Simulation summary

Calculations on ZrLa2BaO6 (P21/c, #14) with DFT (PBE) (remark: doubtful: it includes the strain energy of another functional's geometry) yield a ΔE_f of -3.21 eV atom⁻¹.
With DFT (PBEsol), we obtain for anatase titanium dioxide (-1% (001) biaxial strain) a cell volume per atom of 11.3 Å³ per atom. In the lab, unstrained TiO2 (I41/amd) shows a volume of 11.35 Å³/atom (298 K, diffraction).